Computed values

* fluorite-type copper dialuminide: PET-OMAD-S (machine-learned potential) shear modulus (VRH average) 53.57 GPa, VRH-averaged elastic modulus E 136.1 GPa, elastic constant C11 159.1 GPa, elastic constant C12 68.90 GPa, elastic constant C44 60.08 GPa, Poisson's ratio νH in the Hill approximation 0.271 [measured: CuAl2 (I4/mcm): shear modulus 41.4 GPa (4.2 K, ultrasonic pulse-echo), Young's modulus 110 GPa, Poisson's ratio 0.34 (4.2 K, ultrasonic pulse-echo)]
* GaInAsSb (space group #160), keeping the InGaPSb lattice: PBE+D3 calculated band gap 0.00 eV